Crystal & Space group & Case & Method & Remark & Result & measured \\
\hline
Rb3YCl6 & R-3 & - & HSE03 & doubtful & hole conductivity effective mass (directional harmonic mean) 4.778 m_e & - \\
MgTe & #129 & - & r²SCAN+D3(BJ) & - & atomic volume 31.1 Å3/atom & MgTe (P63mc): volume = 32.42 Å³/atom (diffraction) \\
BaGeP$_2$S$_8$ & #12 & - & DFT-PBEsol & - & density of electronic states g(E) within roughly 0.4 eV on either side of the Fermi level 0.174 states/eV per atom & - \\
LaSi2Ge3 & Imm2 & - & DFT-r2SCAN & - & density of electronic states g(E) within roughly 0.4 eV on either side of the Fermi level 0.401 states/eV per atom; highest Γ-point phonon frequency of the simulation cell 315.0 cm^-1; alloy formation enthalpy from the Immm parent compounds LaGe$_5$ and LaSi$_5$ 4.808 meV per atom & - \\
SrIn$_4$Bi$_2$ & #12 & lattice parameters set to BaIn$_4$Bi$_2$ values & PET-OMAD-S (machine-learned potential) & doubtful: it relaxed to a cell whose proportions differ from the given one's by over 8%; without LO-TO splitting & highest phonon wavenumber at q = 0 (without LO–TO splitting) 116 cm^-1 & - \\
La$_4$N$_2$S$_2$Se & #12 & - & DFT-PBEsol & - & hole conductivity effective mass (directional harmonic mean) 1.064 m_e & - \\
ordered Ti$_{1.5}$Hf$_{0.5}$Cu & #123 & - & PBEsol+SOC & - & net spin moment 0.19 Bohr magnetons per atom & - \\
Li$_3$Cl$_2$At & #44 & biaxially strained by +1.2% in the (001) plane & DFT-PBEsol & without LO-TO splitting & highest phonon wavenumber at q = 0 (without LO–TO splitting) 374 cm^-1 & - \\
W$_2$TiMoTe$_8$ & #187 & uniaxially strained by +1.5% along [11-20], zero transverse strain & r²SCAN+rVV10 & without LO-TO splitting & highest phonon wavenumber at q = 0 (without LO–TO splitting) 296 cm^-1 & - \\
Tl2Au2Se3S & Amm2 & -1.2% uniaxial strain along [010] & DFT-PBEsol & - & calculated electronic band gap 0.00 eV & - \\
Sr$_2$InO$_3$F & #129 & - & HISS & - & bulk modulus K 107 GPa & - \\
gamma′-Ni$_3$Al & - & - & PBEsol+SOC & - & net spin moment 0.17 Bohr magnetons per atom & net moment = 0.0563 μB/atom (at a low temperature) \\
CsSrGaCl6 & P312 & - & DFT-r2SCAN & without LO-TO splitting & highest phonon wavenumber at q = 0 (without LO–TO splitting) 273 cm^-1 & - \\
antifluorite Na$_2$S & - & - & PET-OMAD-S (machine-learned potential) & - & atomic volume 23.0 Å3/atom & volume = 23.39 Å³/atom (diffraction) \\
ZrTi$_2$Se$_3$H$_3$I$_3$ & #8 & - & HSE06+D3 & - & avg. distance from Zr to its 3 NNs 2.112 Å; avg. distance from Ti to its 3 NNs 2.016 Å & - \\
Mg$_2$Zn$_4$SeTe$_5$ & #156 & - & PET-OMAD-S (machine-learned potential) & - & atomic volume 28.7 Å3/atom & - \\